Calculated properties

- ferroelectric LiNbO3 (R3c): HSE formation energy -2.66 eV atom⁻¹; vs experimental value: formation enthalpy -1342 kJ/mol (rhombohedral, powder, 298 K, oxide melt solution calorimetry with thermochemical cycle)
- zinc-blende CdTe (F-43m): r²SCAN formation energy -0.57 eV atom⁻¹; vs experimental value: formation enthalpy -24.1 kcal/mol
- Li3YAs2 (P-3m1): GGA-PBE formation energy -1.01 eV atom⁻¹
- BaMg₂Pb₂ (P4/nmm): r²SCAN formation energy -0.51 eV atom⁻¹
- UHf₂B₄ (Immm), ISPIN = 1: r²SCAN formation energy -0.61 eV atom⁻¹
- MnTcCl₆ (R-3): r2SCAN+U formation energy -1.19 eV atom⁻¹
- Ba₂EuNiTa₂O₉ (P-3m1): r2SCANh formation energy -3.09 eV atom⁻¹
- Rb₂LiGaF₆ (R-3m): r²SCAN formation energy -3.10 eV atom⁻¹